TiWCSi (R3m); MGGAC; theoretical band gap: 0.00 eV
VGaSe4 (P21212, #18); r2SCAN (remark: doubtful); mean atomic volume: 21.0 Å³ per atom
ordered Ge0.5Si3.5C (Imm2, #44); PBEsol; N(E) within ~0.2 eV of EF: 0.095 states/eV per atom
AuCu4Ni2 (P-1); HSE06 (remark: without LO-TO splitting); maximum zone-center phonon frequency (no LO-TO splitting): 224 cm^-1
CsCl-type InYb; TPSS; mean atomic volume: 26.9 Å³ per atom [experimental value: volume = 27.60 Å³/atom (diffraction)]
TaMoCo4Al2 (P4/mmm), -1.5% biaxial strain in the (001) plane; r2SCAN; N(E) within ~0.2 eV of EF: 0.284 states/eV per atom; spin polarisation of the electronic states near the Fermi level: 92.65 %; highest spin magnetic moment among all atomic sites: 1.241 μB
CdSn2S3 (I4/mmm, #139), I4mm ordering; PBEsol; N(E) within ~0.4 eV of EF: 0.101 states/eV per atom; ΔE relative to the I4/mmm configuration: 0.000 meV per atom
La3CuZrS7 (P63); PET-OMat-S (machine-learned potential); elastic tensor component C44: 5.08 GPa; Voigt-Reuss-Hill Poisson ratio ν_VRH: 0.426; isotropic aggregate VP: 3.715 km s⁻¹; transverse elastic wave velocity in the polycrystal: 1.337 km s⁻¹; elastic Debye temperature θD: 156.5 K
AlKTe2 (P42/m, #84), -3% (001) biaxial strain; PBEsol; mean atomic volume: 43.8 Å³ per atom
SnCd4Te5 (R-3m, #166); HSE06 (remark: doubtful: it includes the strain energy of another functional's geometry); ΔEf: -0.38 eV per atom
Al3ReZr3Si2 (P-62m, #189), uniaxially strained by +1% along [0001]; PET-OMAD-S (machine-learned potential); mean atomic volume: 17.0 Å³ per atom
P (R-3m, #166), uniaxially strained by +2.4% along [0001]; vdW-DF2; strain-induced change in total energy: 0.746 meV per atom; uniaxial tensile stress (negative in compression): 0.343 GPa
GaScO3 (R3m); r2SCAN; theoretical band gap: 2.65 eV
Sc2BC2 (I4/mmm, #139), +1.5% (001) biaxial strain; LDA (remark: without LO-TO splitting); maximum zone-center phonon frequency (no LO-TO splitting): 1348 cm^-1
HfSe3 (P21/m, #11), uniaxially strained by +1.5% along [010]; rev-vdW-DF2; strain-induced change in total energy: 1.796 meV per atom; uniaxial tensile stress (negative in compression): 1.759 GPa
YAG (Al5Y3O12); r2SCAN; ΔEf: -3.58 eV per atom [experimental value: formation enthalpy = -7177 kJ/mol (298 K, calorimetry)]
Co2Ag2Ir3 (Cm), +1.6% biaxial strain in the (001) plane, other dimensions held; PBEsol; N(E) within ~0.2 eV of EF: 1.150 states/eV per atom; spin polarisation of the electronic states near the Fermi level: -15.58 %; highest spin magnetic moment among all atomic sites: 1.756 μB; strain-induced change in total energy: 10.55 meV per atom; mean in-plane stress σ∥ (positive = tensile): 7.243 GPa
Fe2SrSe6 (P-31m, #162); PBEsol+SOC (remark: doubtful: the cell's symmetry or starting geometry may have kept it from a lower structure); N(E) within ~0.2 eV of EF: 0.772 states/eV per atom; highest spin magnetic moment among all atomic sites: 0.837 μB; largest magnitude of the atomic orbital moment μL: 0.060 μB
Co2RuV (P4/mmm, #123); TM; ΔEf: -0.13 eV per atom
C16H6Cl2N4 (P21/c, #14); HSE06+D3(BJ); mean atomic volume: 11.4 Å³ per atom [experimental value: volume = 11.69 Å³/atom (296 K, diffraction)]
InCd2Rh3 (P4/mmm, #123); SevenNet-0 (machine-learned potential); mean atomic volume: 16.9 Å³ per atom
Sr3Y2Cu2O5Se2 (I4/mmm); HSE06; theoretical minimum direct band gap: 2.349 eV
Sn2Cu3Pd4 (C2/m, #12), (100)-plane biaxial strain: +2%, cell clamped out of plane; PBEsol; theoretical band gap: 0.00 eV
Ru12YB6 (R-3m, #166); r2SCAN; volumetric mass density: 9.694 g cm⁻³; average distance from each atom to its closest neighbor: 2.237 angstrom; a-axis lattice constant: 10.02 angstrom; c: 8.074 angstrom; mean distance between the yttrium site and the 24 closest atoms: 3.353 angstrom
P4Se2S3 (C2/c), on the lattice of As4Se2S3; HSE06+D3(BJ); theoretical band gap: 1.42 eV
CuPt5P (P4/mmm, #123); PET-MAD-S 1.6 (machine-learned potential); elastic tensor component C44: 64.29 GPa; Voigt-Reuss-Hill Poisson ratio ν_VRH: 0.339; isotropic aggregate VP: 4.246 km s⁻¹; transverse elastic wave velocity in the polycrystal: 2.094 km s⁻¹; elastic Debye temperature θD: 285.1 K
Mn3P (I-4, #82); HSE06 (remark: doubtful: it includes the strain energy of another functional's geometry); ΔEf: 0.40 eV per atom
MgBeO2 (I-42d, #122); RS-DDH; theoretical minimum direct band gap: 7.872 eV
NiVSb (Pnma, #62), cell parameters taken from VNiAs; PBEsol; theoretical band gap: 0.00 eV
CoAu5Ga2Bi2 (P3m1); PBEsol; N(E) within ~0.2 eV of EF: 0.436 states/eV per atom
Tl4SrBaSe4 (P2/m, #10), cell parameters taken from BaSrTl4S4; r2SCAN+rVV10; average distance from each atom to its closest neighbor: 3.003 angstrom; mean distance between the selenium site and the 6 closest atoms: 3.054 angstrom
Ni3Pd3Co4 (P3m1, #156); optB86b-vdW; net magnetic moment μ: 0.97 Bohr magnetons per atom